Computed values

TiNbRu2 (Pmma) by SCAN => density of states within about 0.2 eV of the Fermi energy 0.584 states/eV per atom
Sn2Si3CGe4 (R3m), pressurized to 6 GPa by DFT (PBEsol) => V/N 20.1 Å3/atom
AgInSn (Cm), in the CuInSn lattice by WC => computed electronic band gap 0.00 eV
InGaN2 (Pmn21), +2% biaxial (001) strain at constant perpendicular cell length by GFN1-xTB (tight binding) => strain energy per atom 7.466 meV per atom, average in-plane stress (tensile positive) 3.816 GPa
Ag2ClBr (R-3m), -1.5% biaxial strain in the (0001) plane by DFT (PBE) => lowest zone-center optical phonon frequency (negative if imaginary) 16.23 cm-1
HgGeSbBi (R3m) by DFT-LDA => density of states within about 0.2 eV of the Fermi energy 0.402 states/eV per atom, mean magnitude of the group velocity on the Fermi surface 4.780 10⁵ m/s
Sc5C3N (P63mc) by DFT (PBEsol) => formation energy -0.66 eV per atom
Sn3N4 (I-43d) by DFT (PBEsol) (remark: doubtful: the gap is so narrow that the bands may be inverted) => orientationally averaged effective hole mass (harmonic average) 0.867 m₀
InGa3AlP5 (Imm2) by DFT (PBE) => formation energy -0.42 eV per atom
Ti4Al2CN (P-3m1), +2.25% biaxial (0001) strain at constant perpendicular cell length by DFT (PBE) => density of states within about 0.2 eV of the Fermi energy 0.449 states/eV per atom, strain energy per atom 13.17 meV per atom, average in-plane stress (tensile positive) 7.048 GPa
TiWRuAl2 (I4mm), uniaxial [100] strain of -1% by r2SCAN meta-GGA (remark: doubtful) => strain energy per atom 0.226 meV per atom
Ga2PAs (Pmc21), under uniaxial strain of +3.6% in the [010] direction, other dimensions fixed by GFN1-xTB (tight binding) => strain energy per atom 9.830 meV per atom, uniaxial stress (+ tensile, − compressive) 3.667 GPa
Co3Cu2 (Immm), +1.6% uniaxial strain along [100] by MACE-MPA-0 (machine-learned potential) => V/N 11.4 Å3/atom
KIn2CAs (P4mm) by PET-OMat-S (machine-learned potential) => modulus of rigidity (Hill average) 7.78 GPa, E_Hill 21.36 GPa, elastic tensor component C11 40.87 GPa, elastic tensor component C12 37.47 GPa, elastic tensor component C13 18.90 GPa, elastic tensor component C33 31.70 GPa
Hf2Zr2TiSe10 (R-3m) by SevenNet-l3i5 (machine-learned potential) (remark: doubtful: it relaxed to a cell whose proportions differ from the given one's by over 8%; without LO-TO splitting) => highest-frequency Γ mode without LO–TO splitting 271 cm-1
Zr2Se3S (Cm) by SevenNet-l3i5+D3(BJ) (machine-learned potential) => modulus of rigidity (Hill average) 20.87 GPa, E_Hill 52.85 GPa, Poisson's ratio (Hill) 0.267
Ag2CuSn (P3m1), pressurized to 8 GPa by DFT (PBEsol) => density of states within about 0.4 eV of the Fermi energy 0.326 states/eV per atom
HgGeSb2 (R3m), uniaxial [0001] strain of +0.8% by MACE-MPA-0 (machine-learned potential) => V/N 33.5 Å3/atom
HFeO2 (Cmcm), unrelaxed symmetry: Cmcm by DFT (PBEsol) => ρ 4.517 g cm⁻³, average nearest-neighbor distance ⟨dNN⟩ 1.563 Å, unit cell dimension a 2.997 Å, cell length b 11.41 Å, c-axis length 3.819 Å, shortest Fe nearest-neighbor distance 1.916 Å [experimental value: density = 3.97 g/cm³ (γ, lepidocrocite), a = 3.06, b = 12.51, c = 3.87 Å (diffraction, on the paper's own axes)]
SnScSbTe4, two-dimensional crystal by r2SCAN meta-GGA => orientationally averaged effective hole mass (harmonic average) 0.162 m₀
Co2RuO4 (Imma), uniaxial [010] strain of +2% by HSEsol => largest atomic spin magnetic moment 2.461 μ_B
TaSnPtS6 (P3m1), at 2 GPa by DFT-LDA => V/N 18.3 Å3/atom
α-SnS by rVV10 (remark: without LO-TO splitting) => highest-frequency Γ mode without LO–TO splitting 267 cm-1
Bi2Te2S, two-dimensional crystal by PBE+D4 => ionization energy 5.38 eV